Calculated properties

Crystal; Symmetry; Case; Theory; Remark; Volume [Å³/atom]; experimental value
Ag2ScPd2; C2/m; -; LDA; -; 15.8; -
ordered MgSe0.5Te0.5; I-42d; under biaxial strain of +0.75% in the (100) plane; PBEsol; -; 29.7; -
GaAl4N2As3; R3m; +0.75% biaxial strain in the (0001) plane; r2SCAN; -; 17.7; -
GaN (gallium nitride); R3m; -; r2SCAN; -; 11.4; GaN (P63mc): volume 11.52 Å³/atom (diffraction)
Cs3PS3; R3m; uniaxial strain ∥ [1-100]: +0.75%; r2SCAN; -; 34.5; -
WP (tungsten phosphide); I4_1md; -; optB88-vdW; -; 14.8; WP (Pnma): volume 14.39 Å³/atom (diffraction)
HfS3 (hafnium trisulfide); P2_1/m; uniaxial strain ∥ [010]: -4.5%; MACE-MPA-0+D3(BJ) (machine-learned potential); doubtful; 19.2; -
BC8 silicon; -; uniaxial strain ∥ [111]: +1.2%; LDA; -; 18.0; unstrained Si (Ia-3): volume 18.26 Å³/atom (diffraction)
rock-salt indium phosphide; Fm-3m; -; PBEsol; -; 20.3; InP (F-43m): volume 25.41 Å³/atom (diffraction)
ordered In0.5Ga0.5S; C2/c; -; PET-OMat-S+D3(BJ) (machine-learned potential); -; 23.1; -
NaTaSe2; P-6m2; -; SCAN+rVV10; -; 19.9; -
B4AlSb3As2; Imm2; -; r2SCAN; -; 18.1; -
inverse Heusler Fe2CoSi; F-43m; -; r2SCAN; -; 10.8; -
hexagonal close-packed rhodium; -; at 8 GPa; r2SCAN+rVV10; -; 13.3; Rh (Fm-3m) at ambient pressure: volume 13.75 Å³/atom (diffraction)
Ni2Al; I4/mmm; -; HSE06; -; 11.3; -
Ti2NbBi; P4/mmm; -; PBEsol; -; 18.4; -
Zr3Rh2PdAl3; P-62m; -; SevenNet-l3i5 (machine-learned potential); -; 17.6; -
tetragonal zircon bismuth vanadate; -; under biaxial strain of -1.6% in the (001) plane; MACE-MPA-0 (machine-learned potential); -; 14.5; unstrained BiVO4 (I41/amd): volume 14.63 Å³/atom (diffraction)
NaIn2I2Cl; C2/c; -; PBEsol; -; 32.0; -
Hf2VS3Se3; R3; -; r2SCAN+rVV10; -; 22.3; -
InAl3N3As; Pm; at 4 GPa; r2SCAN; -; 13.7; -
ordered KSbS0.5Se1.5; P1; -; GAM; -; 35.6; -
NaLiScMnSe4; P2/m; -; r2SCAN; -; 21.3; -
Co2AlGe2; P-3m1; under biaxial strain of -2% in the (0001) plane; PBEsol; -; 12.8; -